Calculated properties

When Ni2 Y1 Zn4 (I4/mmm) is calculated with HSE06, the V/N is 15 Å^3/atom.
As measured, TaIr3 (Pm-3m) at ambient pressure has a volume of 14.70 Å³/atom (diffraction). When L12 TaIr3 (Pm-3m) (at 2 GPa) is calculated with HSE06, the V/N is 15 Å^3/atom.
When Hf2TeSe (Pc) is calculated with LDA, the V/N is 21 Å^3/atom.
When Be2Zn3CdSe2Te4 (C2) is calculated with PET-OMat-S (machine-learned potential), the V/N is 26 Å^3/atom.
When Au2 Ga1 Zr1 (I4/mmm) is calculated with PET-OMAD-S (machine-learned potential), the V/N is 18 Å^3/atom.
When Al1 Ga1 Sr1 Te4 (P4/nbm) is calculated with r²SCAN+D3(BJ)-ATM, the V/N is 33 Å^3/atom.
We ran r2SCAN on TiTa5 (P2/m) and found that its V/N is 18 Å^3/atom.
We ran HSE06 on Ag1 Au1 V10 (C2/m) and found that its V/N is 14 Å^3/atom.
When B19 NbPt is calculated with LDA, the V/N is 16 Å^3/atom.
When Cd1 Na2 Sn1 Te4 (I-4) is calculated with PBEsol, the V/N is 37 Å^3/atom.
When Ge1 Si1 Sn2 (R3m) (+1.5% biaxial strain in the (0001) plane) is calculated with GFN1-xTB (tight binding), the V/N is 28 Å^3/atom.
In the lab, PtSb2 (Pa-3) shows a volume of 22.28 Å³/atom (diffraction). When PtSb2 (Fm-3m) is calculated with HSE06, the V/N is 24 Å^3/atom.